Crystal & Symmetry & System & Functional & Remark & Calculated bandgap [eV] & expt. \\
\hline
monoclinic Pb$_{2}$Sn$_{2}$HgS$_{5}$(010) surface & Cm, No. 8 & 6.2 Å film & PBEsol & - & 0.42 & - \\
cubic Tl$_{2}$GeF$_{6}$(110) surface & Fm-3m, No. 225 & 9.0 Å film & HSE06 & - & 5.93 & - \\
monoclinic AgZnInSe$_{3}$(010) surface & Cm, No. 8 & 8.3 Å film & sX-LDA & - & 1.97 & - \\
orthorhombic NbW$_{3}$Mo$_{2}$(001) surface & Imma, No. 74 & 9.0 Å film & HSE06 & - & 0.00 & - \\
MgZn2-type YbCd$_{2}$(10-10) surface & - & 10.2 Å film & r2SCAN & - & 0.00 & - \\
tetragonal Rh$_{8}$Cu(110) surface & I4/mmm, No. 139 & 11.3 Å film & HSE06 & - & 0.00 & - \\
monoclinic MoVS$_{3}$Se & Cm, No. 8 & - & LDA & - & 0.00 & - \\
triclinic Pd$_{8}$GaTe$_{2}$(100) surface & P-1, No. 2 & 8.1 Å film & HSE06 & - & 0.00 & - \\
La3RuSn & P21/m & - & vdW-DF-C09 & - & 0.00 & - \\
rhombohedral SrTiF$_{6}$ & R-3m, No. 166 & - & LDA & - & 4.43 & - \\
trigonal HfTaN$_{2}$(10-10) surface & P-3m1, No. 164 & 10.3 Å film & LDA & - & 0.00 & - \\
triclinic PtTeCl$_{2}$ & P-1, No. 2 & freestanding sheet, 4 layers & r2SCAN+rVV10 & - & 1.39 & - \\
trigonal Mn$_{2}$GeI$_{6}$ & P-31m, No. 162 & - & PBEsol+DMFT & not the ground state & 3.17 & - \\
tetragonal Rh$_{8}$Ni(001) surface & I4/mmm, No. 139 & 3.8 Å film & HISS & - & 0.00 & - \\
trigonal MnPd$_{2}$O$_{6}$ & P-31m, No. 162 & - & HSE12 & - & 3.13 & - \\
monoclinic Pt$_{4}$S$_{2}$Se$_{3}$Te$_{3}$ & Cm, No. 8 & - & HSE06+D3(BJ) & - & 0.00 & - \\
rhombohedral InGa$_{3}$P$_{3}$As(11-20) surface & R3m, No. 160 & 7.9 Å film & HISS & - & 2.11 & - \\
orthorhombic UWC$_{2}$(100) surface & Pnma, No. 62 & 11.2 Å film & HSE06 & - & 0.00 & - \\
triclinic Sn$_{3}$Se$_{2}$S$_{2}$ & P-1, No. 2 & - & HSE06 & - & 0.00 & - \\
cubic Ca$_{4}$Ag$_{16}$Bi$_{3}$Sb & P-43m, No. 215 & - & r2SCAN+SOC & - & 0.00 & - \\
tetragonal TiRu$_{2}$Ni$_{3}$Al$_{4}$(110) surface & P4mm, No. 99 & 4.2 Å film & HSE06 & - & 0.00 & - \\
TiCoSi & P21/m & (010) surface, 7.3 Å film & HSE06 & - & 0.00 & - \\
hexagonal TlBr(10-10) surface & P6$_{3}$/mmc, No. 194 & 11.6 Å film & sX-LDA & - & 2.83 & bulk TlBr (Pm-3m): band gap = 2.68 eV \\
tetragonal W$_{3}$Al$_{4}$ & I4/mmm, No. 139 & - & PBEsol & - & 0.00 & - \\
Hf2Ti3CN4 & I4mm & (110) surface, 4.4 Å film & HSEsol & - & 0.00 & - \\
orthorhombic ordered InAs$_{0.2}$Sb$_{0.8}$ & Imm2, No. 44 & - & r2SCAN+rVV10 & - & 0.00 & - \\
Sc4IrCoNi2 & R-3m & (11-20) surface, 6.6 Å film & BLYP & - & 0.00 & - \\
orthorhombic Ba$_{3}$Rh(110) surface & Cmcm, No. 63 & 12.2 Å film & HSE06 & - & 0.00 & - \\
W$_{6}$Ag & - & (110) slab, about 8 Å thick ({521} on the underlying cubic axes), with Ta for the outermost W & HSE06 & - & 0.00 & - \\
SrZn & Pnma & (001) surface, 12.4 Å film & HSE06 & - & 0.00 & - \\
tetragonal HfNb$_{4}$N$_{5}$ & I4/m, No. 87 & - & HISS & - & 0.00 & - \\
orthorhombic ZrAu$_{3}$(100) surface & Pmmn, No. 59 & 4.8 Å film & r2SCAN & - & 0.00 & - \\